WC gives Sc3SiTe2 in C2/m, no. 12 a DOS within ~0.4 eV of EF of 0.439 states/eV per atom.
DFT (PBEsol) predicts that NbV2Ga3 in C2/m, no. 12 has a θD from elastic constants of 391.5 K.
PET-OMat-S+D3(BJ) (machine-learned potential) gives InVO4-III a mean atomic volume of 14.0 Å^3/atom. As measured, it has a volume of 13.53 Å³/atom (diffraction).
r2SCAN meta-GGA gives ordered Mg0.5Hg0.5Te in P3m1, no. 156 a hole eff. mass (directional harmonic avg.) of 0.185 m₀.
TASK gives NaPS2 in C2/c a hole eff. mass (directional harmonic avg.) of 0.979 m₀.
r2SCAN meta-GGA predicts that AlB2P2Sb in P3m1, no. 156 (on the lattice of GaB2P2Sb) has a mean distance to the closest neighbouring atom of 2.123 Å and an average distance from the Al site to its 4 nearest neighbors of 2.297 Å.
MACE-MPA-0 (machine-learned potential) predicts that ordered Mg0.5Cd0.25Zn0.25O in R3m, no. 160 (+3% uniaxial strain along [0001]) has a mean atomic volume of 10.9 Å^3/atom.
r2SCAN meta-GGA gives InAl2P2Sb in I-4m2 a ΔEf of -0.41 eV per atom.
DSH gives LaYTl2S4 in P2/m, no. 10 (+2.4% biaxial strain in the (001) plane) a calculated lowest direct band-gap energy E_dir of 2.950 eV.
MS-PBEl gives Ca3Sn2PbSe6 in C2/m, no. 12 a mean atomic volume of 27.7 Å^3/atom.
r2SCAN meta-GGA gives Au4SiP in R-3m, no. 166 a DOS within ~0.2 eV of EF of 0.376 states/eV per atom, an orientationally averaged unscreened plasma frequency of 6.696 eV, a Drude ħω_p (ab-plane component) of 6.872 eV, a Drude plasma energy ħω_p along the c axis of 6.327 eV, an orientation-averaged ρλ product of 10.41 10⁻¹⁶ Ω m² and a basal-plane ρλ of 9.905 10⁻¹⁶ Ω m².
r2SCAN meta-GGA gives Cs2LiAlCl6 in P-3m1 a ΔEf of -2.13 eV per atom.